SCAN gives Al (under +2.25% shear between [001] and [110]) a N(E) within ~0.2 eV of EF of 0.371 states/eV per atom, a mean Fermi velocity ⟨vF⟩ of 15.18 10⁵ m/s, a direction-averaged Drude plasma frequency of 12.45 eV, a bulk resistivity × MFP, directional mean of 5.202 10⁻¹⁶ Ω m², a strain energy of 0.648 meV/atom and a σ_shear of 0.747 GPa. Experimentally, unstrained Al (Fm-3m) has a plasma energy of 14.9 eV and a product of resistivity and mean free path of 7.6 10⁻¹⁶ Ω m² (single crystal, by Fuchs' model, residual resistivity against thickness).

HSE06 predicts that orthorhombic V4C3 in #65 has a N(E) within ~0.2 eV of EF of 0.418 states/eV per atom.

LDA+SOC predicts that hexagonal TiPdS2 in #187 has a N(E) within ~0.2 eV of EF of 0.703 states/eV per atom and a mean Fermi velocity ⟨vF⟩ of 3.115 10⁵ m/s.

BEEF-vdW predicts that rhombohedral BaPdAg2 in #166 has a N(E) within ~0.2 eV of EF of 0.502 states/eV per atom, a mean Fermi velocity ⟨vF⟩ of 5.488 10⁵ m/s, a direction-averaged Drude plasma frequency of 4.238 eV, a ħω_p,ab of 4.762 eV, a free-carrier plasma energy in the c direction of 2.920 eV and a bulk resistivity × MFP, directional mean of 18.15 10⁻¹⁶ Ω m².

PBEsol gives orthorhombic MgCu5 in #65 (at the lattice parameters of MgNi5) a N(E) within ~0.2 eV of EF of 0.295 states/eV per atom.

r2SCAN gives Zr2Se in P63/mmc (+1.5% biaxial strain in the (11-20) plane, other dimensions held) a N(E) within ~0.2 eV of EF of 0.531 states/eV per atom, a strain energy of 8.449 meV/atom and an average in-plane normal stress (+ tensile, − compressive) of 3.915 GPa.

mBEEF predicts that ScAgGa in P-6m2 (+0.75% uniaxial strain along [1-100]) has a N(E) within ~0.2 eV of EF of 0.663 states/eV per atom, a mean Fermi velocity ⟨vF⟩ of 4.558 10⁵ m/s, a strain energy of 0.775 meV/atom and a uniaxial stress (tension positive) of 1.217 GPa.

r2SCAN predicts that Hf2Ta2CN3 in Pmmm has a N(E) within ~0.2 eV of EF of 0.322 states/eV per atom.

WC gives NbRuIrCo in Pmmm (-0.8% biaxial strain in the (001) plane) a N(E) within ~0.2 eV of EF of 0.874 states/eV per atom and a mean Fermi velocity ⟨vF⟩ of 3.992 10⁵ m/s.

PBEsol gives L12 TiCo3 (biaxially strained by +2.4% in the (110) plane) a N(E) within ~0.2 eV of EF of 1.211 states/eV per atom, a mean Fermi velocity ⟨vF⟩ of 2.309 10⁵ m/s, a DOS spin polarization near EF of -64.69 %, a largest atomic spin magnetic moment of 1.097 μ_B, a strain energy of 14.24 meV/atom and an average in-plane normal stress (+ tensile, − compressive) of 8.570 GPa.

MS0 gives trigonal ZnIr2Sn2 in #164 a N(E) within ~0.2 eV of EF of 0.372 states/eV per atom.

r2SCAN predicts that orthorhombic Ta2Nb2AsBi3 in #25 has a N(E) within ~0.2 eV of EF of 0.256 states/eV per atom.

HSEsol predicts that tetragonal Zr3Cu2 in #139 (under an applied pressure of 4 GPa) has a N(E) within ~0.2 eV of EF of 0.572 states/eV per atom.

TM gives rhombohedral HfNbC2 in #160 a N(E) within ~0.2 eV of EF of 0.511 states/eV per atom and a mean Fermi velocity ⟨vF⟩ of 3.036 10⁵ m/s.

MN15-L predicts that orthorhombic BaTl2 in #74 has a N(E) within ~0.2 eV of EF of 0.349 states/eV per atom.

optB88-vdW gives monoclinic TiNbSe4 in #10 (biaxially strained by +2% in the (001) plane) a N(E) within ~0.2 eV of EF of 0.589 states/eV per atom, a strain energy of 7.478 meV/atom and an average in-plane normal stress (+ tensile, − compressive) of 2.539 GPa.